DFT results

crystal; symmetry; case; theory; remark; calculated smallest direct gap [eV]; lab value
trigonal ZrSiC2; P3m1, No. 156; -; HSE06@PBE; -; 1.407; -
GeWTe3; -; two-dimensional crystal; DFT (PBE); doubtful: the gap is so narrow that the bands may be crossed or inverted; 0.244; -
cubic Ga3AlP4; P-43m, No. 215; on the lattice of AlIn3P4; PBE0; -; 2.415; -
PbHfO3; Pbam; -1% uniaxial strain along [010]; HSE06@PBE; -; 3.788; unstrained PbHfO3 (perovskite, Pbam): band gap = 3.4 eV (optical measurement)
Cd3ZnSe4; P3m1; -0.75% biaxial strain in the (0001) plane; HSE06@PBE; -; 1.489; -
AlBP2; P3m1; -1% biaxial strain in the (0001) plane; DFT (PBEsol); -; 0.865; -
hexagonal WSeTe; P63mc, No. 186; -; r2SCAN+D3(BJ); -; 1.395; -
wurtzite BeO; P63mc, No. 186; -1.6% uniaxial strain along [0001]; DFT-LDA; -; 7.599; "unstrained BeO (P63mc): band gap = 10.59 eV (ground-state structure, not zinc-blende; at Γ)"